Calculations on CoNaO2 [P4/nmm] with HISS (remark: not the ground state) yield a largest spin moment on one atom of 2.998 μB.

With r²SCANh, we obtain for AgInMnTe3 [P1] (-3% (100) biaxial strain) a largest spin moment on one atom of 4.408 μB.

With HISS, we obtain for MgO3V [Cmcm] (+0.8% (100) biaxial strain) a largest spin moment on one atom of 0.785 μB, an energy relative to the unstrained cell of 1.603 meV/atom and a mean in-plane stress, positive in tension of 2.321 GPa.

Experimentally, unstrained Ba2MnO6Te (Fm-3m) has an ordered moment of 4.34 μB (for Mn, 2.1 K, neutron powder diffraction). Calculations on Ba2MnO6Te [Fm-3m] (-0.75% (001) biaxial strain) with r²SCAN+rVV10 (remark: not the ground state) yield a largest spin moment on one atom of 4.354 μB.

With mBJ, we obtain for NiO8Re2 [P-3m1] a largest spin moment on one atom of 1.813 μB.

With HSE06, we obtain for CeLiS2 [R-3m] a largest spin moment on one atom of 0.982 μB.

With LDA, we obtain for S2V [Pa-3] a largest spin moment on one atom of 2.211 μB.

Calculations on La2Mn2O3S2 [I4/mmm] with LDA yield a largest spin moment on one atom of 4.488 μB.

With PBEsol+SOC, we obtain for Cs2NiF5 [P4/mmm] a largest spin moment on one atom of 0.583 μB and a largest orbital moment on one atom, in size of 0.010 μB.

Calculations on F2Mn2OSr2Te2 [I4/mmm] (uniaxial strain ε = -1% along [110]) with r²SCAN+rVV10 yield a largest spin moment on one atom of 4.117 μB, an energy relative to the unstrained cell of 0.622 meV/atom and a uniaxial stress, positive in tension of -1.013 GPa.

Calculations on NaRuF6 [R-3] with TASK yield a largest spin moment on one atom of 2.275 μB.

Calculations on CsRb2MnO4 [I-4] (on the lattice of CsRb2ReO4) with r2SCAN yield a largest spin moment on one atom of 1.563 μB.

With HSE12s, we obtain for S5Te3V3Zr [P3m1] a largest spin moment on one atom of 1.796 μB.

Calculations on I6Mg2Mn [C2/m] (same cell size and shape as Mg2CaI6) with r²SCAN+rVV10 yield a largest spin moment on one atom of 4.665 μB.

Experiment gives CoF3 (R-3c) an ordered moment of 4.4 μB (rhombohedral VF3 type, for Co, neutron diffraction). Calculations on CoF3 [R-3c] with HSE06 yield a largest spin moment on one atom of 3.360 μB.

With HSE06, we obtain for EuAgSeF [P4/nmm] (+2% uniaxial strain along [110]) a largest spin moment on one atom of 6.877 μB, an energy relative to the unstrained cell of 1.543 meV/atom and a uniaxial stress, positive in tension of 1.199 GPa.

With v2-sregTM, we obtain for Ba2GaO6Ru [Fm-3m] (remark: not the ground state) a largest spin moment on one atom of 1.864 μB.

With MS1, we obtain for Sr2MnO2Cl2 [I4/mmm] (+1.6% uniaxial strain along [001], other dimensions held) a largest spin moment on one atom of 4.482 μB.

Calculations on GdVO4 [I41/a] with PBEsol yield a largest spin moment on one atom of 6.886 μB.

Measurements on unstrained CuO4S (Pnma) find an ordered moment of 1 μB (powder, for Cu, neutron diffraction). With HSE06, we obtain for CuO4S [I-4] (same cell size and shape as AgSO4) a largest spin moment on one atom of 0.815 μB.

Calculations on AuCoP2Sr2 [P-6m2] with HISS (remark: doubtful) yield a largest spin moment on one atom of 1.990 μB.

With TASK, we obtain for CoF6Pt [R-3] a largest spin moment on one atom of 2.826 μB.

With HSEsol, we obtain for Ba2CuO6Te [I4/mmm] a largest spin moment on one atom of 0.782 μB.

With WC, we obtain for CrNbO6Sr2 [C2/m] (external pressure of 2 GPa) (remark: not the ground state) a largest spin moment on one atom of 2.537 μB.

With r2SCAN, we obtain for Ba2FeLaO6 [Fm-3m] (same cell size and shape as Ba2ScFeO6) a largest spin moment on one atom of 2.422 μB.

Calculations on GdSiO [C2/m] (+2% uniaxial strain along [11-20]) with r²SCANh yield a largest spin moment on one atom of 6.939 μB, an energy relative to the unstrained cell of 3.723 meV/atom and a uniaxial stress, positive in tension of 3.341 GPa.

With HSE12s, we obtain for CdI2-type Te2V (-4.5% biaxial strain in (0001), no Poisson relaxation) a largest spin moment on one atom of 1.923 μB.

Calculations on CoCr2O6Sn [R3] with TASK yield a largest spin moment on one atom of 3.115 μB.

With HISS, we obtain for F4MoN2 [P-1] a largest spin moment on one atom of 1.236 μB.

With LDA, we obtain for Br6VZr [P-31m] (external pressure of 4.5 GPa) a largest spin moment on one atom of 2.054 μB.

Calculations on CaFe2I6 [C2/m] with rVV10 yield a largest spin moment on one atom of 3.455 μB.

Calculations on Ca2FeLaO6 [Fm-3m] with HSE06 (remark: not the ground state) yield a largest spin moment on one atom of 2.794 μB.